DFT results

Within HSE06, Sr2AlO3H (I4mm) (+1.5% biaxial strain in the (110) plane) is found to have a theoretical smallest valence-to-conduction band gap at the same k-point of 5.824 eV.
When BeO (wurtzite, P63mc) at ambient pressure is measured, the band gap is 10.6 eV. Within HSE06, wurtzite BeO (P63mc) (at 6 GPa) is found to have a theoretical smallest valence-to-conduction band gap at the same k-point of 9.821 eV.
Within DSH, CsLiS (R-3m) is found to have a theoretical smallest valence-to-conduction band gap at the same k-point of 2.867 eV.
Within HSE06, thallous arsenate (P6₃, #173) is found to have a theoretical smallest valence-to-conduction band gap at the same k-point of 3.749 eV.
Within HSE06, Al5PSb4 (I-4) is found to have a theoretical smallest valence-to-conduction band gap at the same k-point of 2.152 eV.
In₂Al₂Sb₃As (P4̄m2, #115) was studied in rSCAN, where its theoretical smallest valence-to-conduction band gap at the same k-point equals 0.686 eV.
Within LDA, Al₄BP₅ (I4̄m2, #119) is found to have a theoretical smallest valence-to-conduction band gap at the same k-point of 0.934 eV.
Within HSEsol, NaAlSe₂S (Cm, #8) (using the NaTlSe₂S cell parameters) is found to have a theoretical smallest valence-to-conduction band gap at the same k-point of 1.329 eV.
HfSn₂GeO₈ (Cmmm, #65) was studied in HSE03, where its theoretical smallest valence-to-conduction band gap at the same k-point equals 3.404 eV.
Within HSE06, aluminum orthoniobate (P2₁/c, #14) (using the ScNbO₄ cell parameters) is found to have a theoretical smallest valence-to-conduction band gap at the same k-point of 3.087 eV.
Within HSE06, Cd₂PAt (I4̄2d, #122) is found to have a theoretical smallest valence-to-conduction band gap at the same k-point of 1.481 eV.
As measured, unstrained AgGaO2 (Pna21) has a band gap of 2.2 eV (powder). Within TASK, α-silver gallate (R3̄m, #166) (uniaxial [0001] strain of -3%) is found to have a theoretical smallest valence-to-conduction band gap at the same k-point of 3.295 eV.
Within HSE06, Ca₂CuO₂Br (R3̄m, #166) (using the Ca₂CuO₂Cl cell parameters) is found to have a theoretical smallest valence-to-conduction band gap at the same k-point of 4.260 eV.
Cs₂SrF₄ (I4/mmm, #139) (under 1 GPa) was studied in r2SCAN, where its theoretical smallest valence-to-conduction band gap at the same k-point equals 6.630 eV.
Ca₂In₂S₅ (P3̄m1, #164) (-1.6% (0001) biaxial strain) was studied in r2SCAN+D3(BJ)-ATM, where its theoretical smallest valence-to-conduction band gap at the same k-point equals 1.273 eV.
Within HSE03, Sr₂AlAsO₆ (Fm3̄m, #225) (+2% strain along [111], no Poisson relaxation) is found to have a theoretical smallest valence-to-conduction band gap at the same k-point of 2.723 eV.
In experiments on unstrained GeO2 (rutile, P42/mnm), the band gap is 4.6 eV. Within TPSSh, rutile GeO2 (P42/mnm) (-0.75% biaxial strain in the (110) plane) is found to have a theoretical smallest valence-to-conduction band gap at the same k-point of 3.229 eV.
Within PBEsol, Na₂SiS₃ (Cmc2₁, #36) (using the Ag₂SiS₃ cell parameters) is found to have a theoretical smallest valence-to-conduction band gap at the same k-point of 3.033 eV.
Rb2H2S (C2/c) (on the lattice of K2H2S) was studied in B1WC, where its theoretical smallest valence-to-conduction band gap at the same k-point equals 4.744 eV.
MgZn₅O₆ (P3̄m1, #164) (under 3 GPa) was studied in PBEsol, where its theoretical smallest valence-to-conduction band gap at the same k-point equals 1.353 eV.
AlSiCN (P3m1, #156) (+2.4% (0001) biaxial strain) was studied in HSE06, where its theoretical smallest valence-to-conduction band gap at the same k-point equals 5.120 eV.
BaMg₂As₂ (Fddd, #70) was studied in PBEsol, where its theoretical smallest valence-to-conduction band gap at the same k-point equals 0.773 eV.
SnPt₃S₈ (C2/m, #12) was studied in HSE06+D3(BJ), where its theoretical smallest valence-to-conduction band gap at the same k-point equals 1.844 eV.
Within HSE06, InAl₄As₃Bi₂ (Imm2, #44) (using the InAl₄As₃Sb₂ cell parameters) is found to have a theoretical smallest valence-to-conduction band gap at the same k-point of 0.954 eV.